Ge1 Se2 Zn1 (space group P4mm, no. 99), on the lattice of SnGeSe2
functional: LDA
calculated electronic band gap: 0.00 eV

Al3 As2 P1 (space group I-4m2, no. 119)
functional: LDA (VWN)
hole conductivity effective mass (directional harmonic mean): 0.252 m0

Co1 Fe5 (space group P-3m1, no. 164), -0.8% biaxial strain in the (0001) plane
functional: MACE-MPA-0 (machine-learned potential)
strain energy: 1.141 meV/atom
average in-plane normal stress (+ tensile, − compressive): -1.933 GPa

γ-germanium nitride (space group Fd-3m, no. 227)
functional: PBEsol
remark: doubtful
structural energy difference relative to the P63/m form: 58.20 meV/atom

ordered InTe₀.₅Se₀.₅ (space group R3m, no. 160), -1.5% biaxial strain in the (0001) plane
functional: PBE+D3(BJ)
lattice constant a: 4.121 angstrom
length of lattice vector c: 25.69 angstrom
mass density: 5.751 g/cm³
average distance from each atom to its closest neighbor: 2.744 angstrom
shortest bond length from Te to its first coordination sphere: 2.816 angstrom
distance from tellurium to the furthest atom in its first coordination sphere: 2.816 angstrom

ordered Ge₀.₃₇₅Si₀.₆₂₅ (space group Cmm2, no. 35), -1.6% uniaxial strain along [010]
functional: GFN1-xTB (tight binding)
remark: without LO-TO splitting
highest Γ-point phonon frequency: 435 1/cm

ordered InP₀.₆₂₅As₀.₂₅Sb₀.₁₂₅ (space group R3m, no. 160)
functional: PBEsol
ΔEf: -0.16 eV per atom

ordered HgS₀.₆Se₀.₄ (space group R3m, no. 160)
functional: Stillinger-Weber (force field)
stiffness matrix element C44: 19.63 GPa

Mo1 N2 Ti1 (space group P-3m1, no. 164)
functional: PBEsol
lowest optical-branch frequency at the BZ center (negative for an imaginary mode): 233.5 1/cm

ordered ZnSn₀.₅Ge₀.₅O₃ (space group C2/m, no. 12), -1% uniaxial strain along [001]
functional: r²SCAN
calculated electronic band gap: 2.15 eV

cadmium thiogallate (space group Fd-3m, no. 227), -2.4% uniaxial strain along [001]
functional: PBEsol
effective mass of electrons: 0.49 m0
expt.: unstrained CdGa2S4 (I-4): electron mass = 0.19 m_e (single crystal, in the basal plane, 10 K, analysis of measured exciton spectra)

diaboleite (H₄Pb₂CuO₄Cl₂), -2% biaxial strain in the (001) plane
functional: PBEsol
lattice constant a: 5.707 angstrom
length of lattice vector c: 5.555 angstrom
mass density: 5.662 g/cm³
average distance from each atom to its closest neighbor: 1.498 angstrom
shortest bond length from Cl to its first coordination sphere: 2.223 angstrom
distance from chlorine to the furthest atom in its first coordination sphere: 2.520 angstrom
expt.: unstrained H4Pb2CuO4Cl2 (P4mm): a = 5.88, c = 5.5 Å (diffraction); unstrained H4Pb2CuO4Cl2 (diaboleite, P4mm): density = 5.42 g/cm³ (single crystal, microbalance)

Bi1 Ga1 Ge1 S4 (space group R3m, no. 160), on the lattice of GeBiSbS4
functional: LDA
remark: doubtful
electronic density of states near the Fermi level (within about 0.2 eV): 0.089 states/eV per atom

Ni3 Te2 (space group P2₁/m, no. 11), -0.5% biaxial strain in the (001) plane
functional: PET-MAD-S 1.6 (machine-learned potential)
strain energy: 0.391 meV/atom
average in-plane normal stress (+ tensile, − compressive): -0.737 GPa

cubic perovskite barium bismuthate, started as R32
functional: MACE-MPA-0 (machine-learned potential)
structural energy difference relative to the Fm-3m form: 0.00 meV/atom

ordered Mg₀.₅Zn₀.₅O (space group Pmn2₁, no. 31), -2.4% uniaxial strain along [001], other dimensions held
functional: r2SCAN+rVV10
strain energy: 3.739 meV/atom
axial stress under uniaxial loading (tensile positive): -4.209 GPa

Mg2 Pd1 Zn1 (space group P4/mmm, no. 123)
functional: PET-OMat-S (machine-learned potential)
volume per atom: 17.0 Å³ per atom

inverse perovskite Ti₃AlN, +3% uniaxial strain along [110], other dimensions held
functional: PBEsol
remark: doubtful
strain energy: 7.962 meV/atom

β-Si3N4 (space group P63/m), started as P63/m
functional: PBEsol
low-frequency dielectric constant: 8.3
expt.: static permittivity = 7.9 (β, ceramic, 298 K)

monoclinic Li₂MnO₃, -3% biaxial strain in the (001) plane
functional: vdW-DF
total magnetic moment per atom: 0.00 μB per atom

ordered Ga₀.₅Al₁.₅O₃ (space group R3, no. 146)
functional: HSE06@PBE
calculated minimum direct band gap: 6.707 eV
expt.: Ga0.5Al1.5O3 (alloy, R-3c): band gap = 7.88 eV (film, XPS energy-loss onset)

titanium(III) oxychloride, freestanding sheet
functional: r²SCAN
work function φ: 5.14 eV

Mo1 Nb1 W1 (space group P3m1, no. 156), at 4 GPa
functional: r²SCAN
ΔV/V0: -1.494 %

ordered Ga₀.₂₅Al₀.₇₅P₀.₇₅As₀.₂₅ (space group R3m, no. 160), -1.2% uniaxial strain along [0001]
functional: PBEsol
calculated minimum direct band gap: 1.648 eV

GaS, sheet
functional: r²SCAN
calculated minimum direct band gap: 3.157 eV

Br5 Cl1 In6 (space group C2/m, no. 12)
functional: r²SCAN
average distance from the In site to its first coordination shell: 3.597 angstrom

O4 Ti1 V1 (space group Pnc2, no. 30), -1.2% biaxial strain in the (100) plane
functional: PBEsol
total magnetic moment per atom: 0.17 μB per atom

In1 Li4 O6 V1 (space group Cm, no. 8), +0.5% biaxial strain in the (001) plane
functional: PBEsol
calculated minimum direct band gap: 2.651 eV

ordered In₀.₂₅Ga₀.₇₅Se₀.₆₂₅S₀.₃₇₅ (space group P3m1, no. 156)
functional: PBEsol+D3(BJ)
hole conductivity effective mass (directional harmonic mean): 0.231 m0

2H-silicon carbide
functional: AM05
structural energy difference relative to the Pm form: -789.9 meV/atom

Pt3 Sb2 Zn3 (space group Pmm2, no. 25)
functional: WC
electronic density of states near the Fermi level (within about 0.2 eV): 0.391 states/eV per atom

F6 Pb2 Zn1 (space group I4/mmm, no. 139), at 7.5 GPa
functional: rVV10
ΔV/V0: -8.032 %